Computed values

Formula; Symmetry; System; Theory; Remark; Result; experiment
GaN; P63/mmc, #194; -; MS2; -; electron effective mass 0.19 electron masses; GaN (phase not stated): electron mass 0.2 m_e (weighted average over directions)
AlB3P4; P-43m, #215; +1.5% strain applied along the [111] axis; DFT-LDA; doubtful; mean electronic relative permittivity 9.986; -
TiSb; Fm-3m, #225; -; GGA-PBE; -; calculated band gap 0.00 eV; -
Li2Be2CTe; P4mm; at 20 GPa; r2SCAN+D3(BJ); -; density of states within about 0.2 eV of the Fermi level 0.174 states/eV per atom; -
Cu3As; Pm-3m, #221; -; PBE+D3; -; volume 12.5 Å³ per atom; Cu3As (P-3c1): volume 13.48 Å³/atom (diffraction)
rock-salt TiC; Fm-3m, #225; -; GGA-PBEsol; -; volume 9.9 Å³ per atom; volume 10.13 Å³/atom (diffraction)
Mn3Co2Ni7; P2/m, #10; -; GGA-PBEsol; -; magnetic moment 1.11 μB per atom; -
CuV2O6; P-1, #2; (010) biaxial strain, ε = -0.75%; GGA-PBEsol; -; longest distance from V to its first shell of neighbours 1.987 Å; -
Fe5CdO8; F-43m, #216; -; SevenNet-l3i5 (machine-learned potential); without LO-TO splitting; highest zone-center phonon 638 cm⁻¹; -
c-ZrO2; -; -; SevenNet-l3i5 (machine-learned potential); -; lowest optical phonon at the zone centre (negative if imaginary) 212.3 cm⁻¹; -
Sn3Si3N8; R3, #146; -; PET-OMAD-S (machine-learned potential); without LO-TO splitting; highest zone-center phonon 933 cm⁻¹; -
Ca2HfMnO6; Fm-3m; -; PBE+U; -; largest spin moment on one atom 2.960 μB; -
Ba2YNbO6; Fm-3m; -; GGA-PBEsol; -; volume 14.8 Å³ per atom; volume 14.99 Å³/atom (diffraction)
VOBr; -; 2D form, uniaxial strain ε_xx = +4%, x ∥ shortest lattice vector; GGA-PBEsol; -; magnetic moment 0.67 μB per atom; -
HfCl4; C2/c, #15; -; optB88-vdW; -; volume 26.3 Å³ per atom; HfCl4 (P2/c): volume 27.35 Å³/atom (diffraction)
HP3-SiS2; -; -4.5% strain applied along the [100] axis; HSEsol; -; calculated smallest direct gap 3.831 eV; -